{"compound": "Li2B2SeS3", "space_group": "C2", "method": "DFT (PBEsol)", "static εr": 8}
{"compound": "CoAuIn3", "space_group": "P3m1", "system": "(11-20) facet, film 4.5 angstroms in thickness", "method": "HISS", "remark": "doubtful: it includes the strain energy of another functional's geometry", "surface energy [J/m^2]": 1.0}
{"compound": "Y6P3TeSe2", "space_group": "P-1", "method": "DFT (PBEsol)", "density of states N(E) averaged over approximately EF ± 0.4 eV [states/eV per atom]": 0.319}
{"compound": "rhombohedral LaGaO3", "space_group": "R-3c", "system": "H substitutional on O (H(O)), substituted fraction x = 1/18", "method": "DFT (PBEsol)", "calculated widest gap in the density of states around EF [eV]": 3.184, "calculated energy gap between occupied and unoccupied states [eV]": 0.000, "experimental value": "undoped LaGaO3 (Pnma): band gap 4.4 eV"}